* Rh5Si3 (Pbam, No. 55): PBEsol density 9.56 g/cm³, energy above competing phases 17 meV/atom, states at Fermi level 0.55 per eV per atom [measured: density 9.47 g/cm³ (Rh5Ge3 type)]
* Zn2VO4 (Imma): r²SCAN+U magnetic moment 0.00 μB/atom
* IrGe32Si31 (P-43m, No. 215), (310) slab: r²SCAN surface energy 1.40 J/m2
* FeLiRb2F6 (Fm-3m, No. 225), (110) slab: r²SCAN+U surface energy 0.44 J/m2
* SnHf3O8 (P2, No. 3): r²SCAN electronic permittivity 4.32, lowest optical vibration at Γ 109 cm⁻¹, highest vibration at Γ, with the longitudinal shift 774 cm⁻¹
* ordered AgInTe0.5S1.5 (C2, No. 5), (101) slab: r²SCAN surface energy 0.41 J/m2
* Ru3SrO9 (P6/mmm, No. 191): r²SCAN largest atomic moment 1.01 μB, magnetisation 0.00 T, size of the spin polarisation at Fermi level 0.00 %, lead of parallel spins over the best other order -61 meV per magnetic atom
* orthorhombic gadolinium scandate: an estimate of Ce³⁺'s light (r²SCAN+U ΔSCF and a learned potential's force constants, scaled to measurement) estimated energy of Ce³⁺'s 5d-4f emission 3.11 eV